4H-ZnS by DFT-r2SCAN → calculated min. direct gap 2.769 eV; vs expt.: band gap = 3.85 eV (4H)
K₂Se₅ (C2/m), at 2 GPa by DFT-HSE06 → calculated min. direct gap 1.886 eV, m_h* (harmonic average over directions) 0.413 m0
alpha-CsReO₄ (I4₁/amd), at 8 GPa by DFT-PBEsol → calculated min. direct gap 4.316 eV
Cd₇S₂Se₂Te₃ (R3m) by DFT-HSE06 → calculated min. direct gap 0.879 eV
Mo3WO12 (Cm) by rev-vdW-DF2 → calculated min. direct gap 1.547 eV
Ca₃WO₆ (P2₁/c), at 1.5 GPa by RS-DDH → calculated min. direct gap 5.543 eV
Ba₃Hf₂O₇ (I4/mmm) by DFT-HSE06 → calculated min. direct gap 5.307 eV
Hg₃Zn₅S₇Se (P3m1) by GLLB-SC → calculated min. direct gap 1.218 eV
InGaP2 (P3m1), +1.5% biaxial strain in the (0001) plane, other dimensions held by GLLB-SC → calculated min. direct gap 1.163 eV; vs expt.: unstrained InGaP2 (alloy, F-43m): band gap = 1.9 eV (295 K)
RbVOCl₄ (C2), on the lattice of RbVOBr4 by rev-vdW-DF2 → calculated min. direct gap 1.325 eV
GeAsS₃ (C2/m), on the lattice of SiAsS3 by B3PW91 → calculated min. direct gap 2.742 eV, median optical transition energy 5.329 eV
BSe (Fmm2) by rev-vdW-DF2 → calculated min. direct gap 2.963 eV